DFT results

Calculations on monoclinic PtReS4 (C2/m) with rev-vdW-DF2 yield a bulk modulus of 58 GPa.
With SOGGA, we obtain for orthorhombic TaVNi6 (Pmm2) (+3.6% isotropic strain within the (010) plane) a volume of 11.8 Å³/atom.
Calculations on trigonal NbGeC2 (P3m1) (-2% isotropic strain within the (0001) plane) with MACE-MPA-0 (machine-learned potential) yield a volume of 12.8 Å³/atom.
With EAM (force field), we obtain for trigonal Ag2PdAl3 (P3m1) (remark: doubtful: it relaxed to a cell whose proportions differ from the given one's by over 8%) a lowest optical phonon at the zone centre (negative if imaginary) of 33.96 cm⁻¹.
With HISS+SOC, we obtain for Ba2IrO4 (I4/mmm) a computed band gap of 0.00 eV. Measurements on Ba2IrO4 (I4/mmm) find a band gap of 0.11 eV (film, 295 K, optical absorption edge).
Calculations on scheelite-type barium tungstate (I41/a) (+2% isotropic strain within the (100) plane) with SevenNet-0 (machine-learned potential) yield a volume of 18.0 Å³/atom.
Calculations on Ti2NbMoS8 (Pmm2) (+1% uniaxial strain along [100]) with optB88-vdW yield a density of states within about 0.4 eV of the Fermi level of 0.507 states/eV per atom.
Calculations on cubic UNi4Al (F-43m) (under biaxial strain of +3% in the (001) plane, other dimensions fixed) with DFT-PBEsol yield a computed band gap of 0.00 eV.
Calculations on monoclinic Ta2MnSe4 (C2/m) (120° spin spiral) with DFT (LDA) yield a largest spin moment on one atom of 3.789 μB and an energy relative to the parallel start of -56.30 meV per Mn atom.
With GLLB-SC, we obtain for trigonal Na2SrSe2 (P-3m1) (-1% isotropic strain within the (11-20) plane) a hole mass (harmonic mean over directions) of 0.893 m_e.
Calculations on rhombohedral KErO2 (R-3m) (uniaxially strained by +1.6% along [0001]) with DFT-PBEsol yield a magnetic moment of 0.75 μB/atom.
Calculations on triclinic C12H14Cl2P2O8 (P-1) with DFT (LDA) yield a hole mass (harmonic mean over directions) of 2.963 m_e.